Task: estimate the HSE06 hybrid DFT result for RaGeSi5N8 (space group Pmn21).
Answer: formation energy -1.01 eV/atom

Q: What does r2SCAN+rVV10 give for AlPt2Li (space group I4/mmm)?
A: The volume is 13.2 Å³/atom.

Q: What does RPBE give for the monoclinic molybdenum dioxide(10-1) surface (remark: on (10−1), next to Mo and O)?
A: The barrier to splitting gaseous H2 in RPBE is 0.57 eV and the transition-state energy for splitting H2 in RPBE is 0.57 eV.

Task: estimate the r2SCAN+rVV10 result for TiSrN2 (space group P4/nmm).
Answer: net magnetic moment 0.00 μB/atom

Task: estimate the HSE06 hybrid DFT result for CuZn2BS4 (space group I-42m).
Answer: formation energy -0.70 eV/atom

Q: What does r2SCAN+rVV10 give for CuAlS2 (copper aluminum sulfide) (space group P-4m2)?
A: The net magnetic moment is 0.00 μB/atom.

Q: What does r2SCAN+rVV10 give for In4KCs2B4N4 (space group P-6m2)?
A: The formation energy is -0.82 eV/atom.

Q: What does r2SCAN meta-GGA give for YSc2Mo4Ge2Si2 (space group Immm)?
A: The bulk modulus is 138 GPa.

Q: What does HSE06 hybrid DFT give for ordered Cd0.75Zn0.25O (space group R32)?
A: The calculated least direct gap is 1.71 eV.
Measurements on Cd0.75Zn0.25O (alloy, Fm-3m) find an optical gap of 2.8 eV.

Q: What does r2SCAN meta-GGA give for TiHf2O6 (space group P21/c)?
A: The density is 8.31 g/cm³, the energy above competing phases is 33 meV/atom and the cohesive energy is 7.44 eV/atom.

Q: What does r2SCAN+rVV10 give for SnTl2Te5 (space group I4/mcm)?
A: The bulk modulus is 27 GPa.

Task: estimate the r2SCAN+rVV10 result for ScYSb2 (space group R-3m).
Answer: net magnetic moment 0.00 μB/atom

Task: estimate the r2SCAN+rVV10 result for BiGaB2O6 (space group C2).
Answer: shear modulus 27 GPa and Young's modulus 67 GPa

Task: estimate the r2SCAN meta-GGA result for the IrCa3N(021) surface (space group Cmcm) (remark: perhaps lowered by a distortion).
Answer: surface energy 0.76 J/m2

Task: estimate the r2SCAN meta-GGA result for the (01-12) surface of Ni3Zr8IrN8Se8 (space group R-3m).
Answer: surface energy 0.84 J/m2

Task: estimate the r2SCAN meta-GGA result for titania-OI.
Answer: bulk modulus 234 GPa
Experiment gives TiO2 (rutile, P42/mnm) a bulk modulus of 216 GPa (isothermal).

Q: What does r2SCAN meta-GGA give for In3DyO6 (space group Pcca)?
A: The volume is 13.6 Å³/atom.

Q: What does r2SCAN meta-GGA give for Zr2Tl2O7 (space group Fd-3m)?
A: The volume is 13.4 Å³/atom.

Task: estimate the r2SCAN+rVV10 result for Zn2Cu2Rh2Ge (space group I4/mmm).
Answer: density 9.94 g/cm³, energy above competing phases 49 meV/atom, cohesive energy 4.23 eV/atom and states at Fermi level 0.23 per eV per atom

Q: What does r2SCAN meta-GGA give for TiMnCu6Sb6F42 (space group R-3)?
A: The shear modulus is 13 GPa and the Young's modulus is 28 GPa.

Q: What does r2SCAN+rVV10 give for In2Se3 (diindium triselenide) (space group Cm)?
A: The density is 5.64 g/cm³, the energy above competing phases is 30 meV/atom and the cohesive energy is 3.32 eV/atom.
When In2Se3 (orthorhombic) is measured, the density is 5.67 g/cm³. When In2Se3 (phase not stated) is measured, the cohesive energy is 3.05 eV per atom (heats of formation).

Q: What does r2SCAN meta-GGA give for the Zr2HfN4(312) surface (space group I-42d)?
A: The surface energy is 2.01 J/m2.

Task: estimate the r2SCAN meta-GGA result for Ga6AgBa4AsSe10S6 (space group Pm).
Answer: formation energy -1.19 eV/atom

Q: What does r2SCAN meta-GGA give for AlFe9 (space group P4/mmm)?
A: The bulk modulus is 163 GPa.

Task: estimate the r2SCAN+rVV10 result for AuSn3Se2 (space group I4/mmm).
Answer: shear modulus 26 GPa and Young's modulus 68 GPa

Task: estimate the r2SCAN meta-GGA result for Na14Tl (space group P42/mnm) (remark: the magnetic order is undecided).
Answer: net magnetic moment 0.01 μB/atom

Q: What does r2SCAN+rVV10 give for InGaAs2 (space group Pmc21)?
A: The shear modulus is 36 GPa and the Young's modulus is 91 GPa.

Task: estimate the HSE06 hybrid DFT result for TiMg6O8 (space group Cmcm).
Answer: calculated least direct gap 5.42 eV and density 3.60 g/cm³

Task: estimate the r2SCAN+U+rVV10 result for Na2Li3Fe5O10 (space group R-3m).
Answer: shear modulus 82 GPa and Young's modulus 204 GPa

Task: estimate the r2SCAN meta-GGA result for Ta36MgSi17C18 (space group P-6m2).
Answer: volume 13.8 Å³/atom

Task: estimate the r2SCAN+rVV10 result for Na2Ge2Se5 (space group Pna21).
Answer: volume 26.3 Å³/atom
Experiment gives it a volume of 26.54 Å³/atom (293 K, diffraction).

Q: What does r2SCAN+rVV10 give for the NiAs-type magnesium selenide(11-24) surface?
A: The ionization energy is 5.48 eV.